DFT results

[DFT (LDA)] YScO₃ [P2/m], +1% biaxial strain in the (001) plane, other dimensions held: average electron effective mass = 1.35 m_0
[DFT (r2SCAN)] LaScTa₂O₈ [P2] (remark: doubtful: it includes the strain energy of another functional's geometry): ΔHf = -3.48 eV/atom
[DFT (PBE)] SnSe, sheet, +3% biaxial strain in its plane: conduction band minimum below the vacuum level = 3.65 eV
[DFT (PBEsol)] TaNbW2S8 [Pm]: ΔHf = -0.73 eV/atom
[DFT (r2SCAN)] Cd₂Hg₂SeTe₃ [R3m], +0.75% biaxial strain in the (0001) plane: ε⊥ (normal to the (0001) plane) = -0.620 %
[DFT (PBEsol)] ordered FeSe₀.₅Te₀.₅, sheet: average in-plane Young's modulus of the sheet = 69.39 N/m, largest on-site spin moment = 1.727 μ_B
[DFT (PBEsol)] LiIrAl₂ [Fm-3m]: cell volume per atom = 13.4 Å3/atom; vs observed: volume 13.54 Å³/atom (diffraction)
[DFT (PBEsol)] Al4As3Sb [Amm2]: hole conductivity effective mass (directional harmonic mean) = 0.217 m_0, Hill-averaged shear modulus GH = 35.98 GPa, polycrystalline Young's modulus (Hill) = 91.36 GPa, Poisson's ratio (Hill) = 0.270, empirical Vickers hardness estimate = 5.432 GPa
[PET-OMat-S (machine-learned potential)] ilmenite-type ZnSnO₃ [R-3] (remark: without LO-TO splitting): highest Γ-point phonon frequency = 583 cm^-1
[rev-vdW-DF2] ScB₃N₄ [Pmm2]: ρ = 2.609 g cm⁻³, mean distance to the closest neighbouring atom = 1.523 Å, cell length a = 2.663 Å, b-axis length = 6.241 Å, length of lattice vector c = 5.110 Å, mean Sc-site bond distance (CN = 3) = 1.850 Å
[DFT (PBEsol)] anatase HfO2 [I41/amd]: calculated minimum vertical band gap = 4.573 eV; vs observed: HfO2 (phase not stated): smallest direct gap 5.9 eV
[DFT (LDA)] ordered Sn₀.₅Ge₀.₅Se₂, sheet: ionization energy = 5.85 eV